Measurements on SrMnO3 (4H hexagonal perovskite, P63/mmc) find a band gap of 2.5 eV (film, UV-Vis transmission).
Q: What does DFT-HSE06 give for 4H-strontium manganite [P63/mmc]?
A: The calculated minimum vertical gap between the valence and conduction bands is 3.54 eV.

Q: What does DFT-HSE06 give for TlPa3O8 [R-3m]?
A: The calculated electronic band gap is 2.72 eV.

Experiment gives GeSe (Pnma) a cohesive energy of 642 kJ/mol (heats of formation). Experiment gives GeSe (orthorhombic, Pnma) a density of 5.52 g/cm³.
Q: What does r2SCAN+rVV10 give for GeSe [P63mc]?
A: The crystallographic density Dx is 4.10 g/cc, the energy above the convex hull of competing phases is 121 meV atom⁻¹ and the cohesive energy per atom is 3.50 eV atom⁻¹.

Q: What does r2SCAN+rVV10 give for Cs2AgYBr4Cl2(114) [I4/mmm]?
A: The γ_surf is 0.32 J/m2.